| crystal | space group | case | functional | remark | result | measured |
|---|---|---|---|---|---|---|
| Y₂GaSbN₄ | P3m1, #156 | under 3 GPa | DFT-PBE | - | DOS within ~0.2 eV of EF 0.118 states/eV per atom | - |
| HgGeS₂ | P6̄m2, #187 | constrained to the HgSnS₂ lattice | rev-vdW-DF2 | - | DOS within ~0.2 eV of EF 0.224 states/eV per atom | - |
| SnSeTe | - | sheet | PW91 | - | heat of formation 0.0 eV/atom | - |
| nickel oxide | P4₂/mmc, #131 | - | DFT-PBEsol | - | lattice parameter a 2.783 Å; c-axis length 4.961 Å; density 6.458 g cm⁻³; average nearest-neighbor distance 1.864 Å | NiO (fcc, Fm-3m): density = 6.72 g/cm³ |
| MgTiGeO5 | Amm2 | - | DFT-PBEsol | - | lattice parameter a 9.882 Å; lattice constant b 3.678 Å; c-axis length 9.731 Å; density 4.222 g cm⁻³; average nearest-neighbor distance 1.882 Å; minimum distance from Mg to its nearest neighbors 1.956 Å | - |
| orthorhombic yttrium chromite | - | spin polarization neglected | DFT-PBE | - | total energy with respect to the ferromagnetically initialized calculation 1238 meV per Cr atom | - |
| Mn2SeTe | P-6m2 | +1.6% biaxial strain in the (0001) plane | DFT-r2SCAN | - | calculated bandgap 0.8 eV | Mn2SeTe (alloy, P63mc): band gap = 2.7 eV (film, UV-visible optical transmission) |
| GaBNP | P3m1, #156 | under 6 GPa | SCAN | - | DOS within ~0.2 eV of EF 0.150 states/eV per atom | - |
| NiPt | R3̄m, #166 | ferromagnetic | DFT-PBE | - | V/N 14 Å³ per atom | - |
| NiAu₂O₄ | I4₁/a, #88 | +1% equibiaxial strain in (001), other strain components zero | MACE-MPA-0 (machine-learned potential) | doubtful: it relaxed to a cell whose proportions differ from the given one's by over 8% | strain energy per atom 2.317 meV/atom; mean biaxial stress (tension positive) 2.959 GPa | - |
| Ru₃Pt | Pmm2, #25 | under uniaxial strain of +1.6% in the [010] direction, other dimensions fixed | DFT-r2SCAN | - | calculated bandgap 0.0 eV | - |
| CoAlCu₂ | P4mm, #99 | constrained to the CoNiCu₂ lattice | SCAN | - | DOS within ~0.2 eV of EF 0.321 states/eV per atom; spin polarisation of the electronic states near the Fermi level -15.81 %; highest spin magnetic moment among all atomic sites 1.196 μB | - |
| Zn₃Ag₃AsP₂ | P6̄, #174 | - | DFT-PBEsol | - | calculated bandgap 0.0 eV | - |
| Sn2GeSiO8 | Cmmm | -3% uniaxial strain along [010] | PBE0@PBE | - | calculated Eg (direct) 4.193 eV | - |
| bismuth | P6₃/mmc, #194 | - | DFT-PBEsol | - | V/N 30 Å³ per atom | Bi (R-3m): volume = 34.99 Å³/atom (4 K, diffraction) |
| ordered Sc₀.₅Ga₀.₅N | P4/mmm, #123 | constrained to the ScInN₂ lattice | rSCAN | doubtful | DOS within ~0.2 eV of EF 0.034 states/eV per atom | - |